We ran r²SCAN on Mo<sub>4</sub>AlSnC<sub>2</sub> in No. 187 and found that its V/N is 14 Å³/atom. When PdCu<sub>7</sub> in No. 225 is calculated with HISS, the lowest optical-branch frequency at the BZ center (negative for an imaginary mode) is 100.1 cm-1. We ran HSE on ferroelectric orthorhombic HfO<sub>2</sub> (uniaxially strained by -1.5% along [001]) and found that its computed minimum vertical band gap is 6.335 eV. Experiment gives unstrained HfO2 (monoclinic, P21/c) a smallest direct gap of 5.61 eV (powder, 300 K, diffuse reflectance). When Mg<sub>2</sub>Nb<sub>2</sub>Se<sub>7</sub> in No. 12 is calculated with GGA-PBEsol, the lowest optical-branch frequency at the BZ center (negative for an imaginary mode) is -105.8 cm-1. When PbV<sub>2</sub>O<sub>6</sub> in No. 12 is calculated with r²SCAN, the ΔH<sub>f</sub> is -2.3 eV/atom. Experimentally, PbV2O6 (Pnma) has a formation enthalpy of -2.121 eV/atom (room-temperature solution calorimetry). We ran MACE-MPA-0 (machine-learned potential) on SrCa3O4 in P-43m and found that its V/N is 19 Å³/atom. When I<sub>4</sub>BrCl in No. 5 is calculated with HSE06+D3(BJ) (remark: doubtful: it includes the strain energy of another functional's geometry), the excess enthalpy over a mechanical mixture of C2 I<sub>2</sub>Br and C2 I<sub>2</sub>Cl is 3.392 meV/atom. We ran MACE-MPA-0 (machine-learned potential) on MgY<sub>4</sub>Se<sub>7</sub> in No. 8 and found that its bulk modulus B is 58 GPa. When SrGeF<sub>6</sub> in No. 225 is calculated with HSE, the m<sub>e</sub>* is 0.61 m_0. We ran SevenNet-l3i5 (machine-learned potential) on Mg4S2SeTe in I-42m and found that its Voigt–Reuss–Hill shear modulus is 17.37 GPa, its Young's modulus (Voigt–Reuss–Hill average) is 46.07 GPa, its c<sub>11</sub> is 61.17 GPa, its c<sub>12</sub> is 37.05 GPa, its c<sub>13</sub> is 37.18 GPa and its c<sub>33</sub> is 54.30 GPa. We ran r²SCAN on BaLuO<sub>6</sub>Cl in No. 149 and found that its V/N is 15 Å³/atom. When palmierite-type Sr<sub>3</sub>V<sub>2</sub>O<sub>8</sub> is calculated with r²SCAN+D3(BJ)-ATM, the V/N is 14 Å³/atom. Experimentally, it has a volume of 14.10 Å³/atom (diffraction). When Mg3Cd2O5 in Immm is calculated with HSE, the computed minimum vertical band gap is 3.362 eV. When BiSbGeO<sub>5</sub> in No. 8 (uniaxially strained by +2.4% along [001]) is calculated with GGA-PBEsol (remark: without LO-TO splitting), the highest optical phonon frequency at Γ is 840 cm-1. We ran CAM-B3LYP on KAuF<sub>6</sub> in No. 166 and found that its V/N is 15 Å³/atom. In experiments on it, the volume is 14.83 Å³/atom (diffraction). We ran r²SCAN+rVV10 on Co<sub>2</sub>SbAsSe<sub>2</sub> in No. 4 and found that its ΔH<sub>f</sub> is -0.3 eV/atom.